First-principles data

RbCuWO₄ [I4̄, no. 82], -3% biaxial strain in the (001) plane
functional: PBEsol
volume: 18 A^3/atom

YLiO₂ [P6₃/mmc, no. 194]
functional: LDA
m_e*: 0.51 m_e

Ga3BP2Sb2 [Cm], +3% shear strain between [100] and [010]
functional: WC
average DOS within approximately ±0.2 eV of the Fermi level: 0.050 states/eV per atom

MgAg2Sn [P4/mmm]
functional: PBEsol
volume: 19 A^3/atom

NiAs-type PtBi [P63/mmc]
functional: r2SCAN+SOC
calculated E_gap: 0.0 eV
lab value: band gap = 0 eV (B8_1, a metal, no gap)

Hf₂MoCo₆Al₃ [P4/mmm, no. 123], on the lattice of Ti2MoCo6Al3
functional: PBEsol+DMFT
highest long-lived on-site d-electron moment in the paramagnetic (PM) phase: 0.330 μB
largest equal-time local magnetic moment of any d shell: 1.771 μB
m*/m_band: 1.430

SrRhBr6 [R-3m]
functional: SevenNet-0 (machine-learned potential)
remark: without LO-TO splitting
highest phonon wavenumber at q = 0 (without LO–TO splitting): 204 1/cm

MnPdSb4 [P2/m], spins 90° spiral
functional: PBEsol
average DOS within approximately ±0.4 eV of the Fermi level: 0.481 states/eV per atom
largest local magnetic moment (spin contribution): 1.561 μB

Mn₃Pd₇ [C2/m, no. 12], spins ferromagnetic
functional: vdW-DF-cx
average DOS within approximately ±0.4 eV of the Fermi level: 0.851 states/eV per atom
spin polarization ratio near the Fermi energy: 22.15 %
largest local magnetic moment (spin contribution): 3.860 μB

orthoenstatite-type MgGeO₃, -2.25% biaxial strain in the (001) plane
functional: PBEsol
remark: without LO-TO splitting
highest phonon wavenumber at q = 0 (without LO–TO splitting): 904 1/cm
lab value: unstrained MgGeO3 (Pbca): highest zone-centre phonon = 903 cm⁻¹ (powder, micro-Raman spectroscopy)

ordered Hg₀.₆Zn₀.₄Te [Cm, no. 8]
functional: PET-OMat-S (machine-learned potential)
incompressibility: 36 GPa

Pb₃MgTeSSe₂ [C2/m, no. 12]
functional: MACE-MPA-0 (machine-learned potential)
min. optical phonon freq. at Γ (imag. as negative): -125.5 1/cm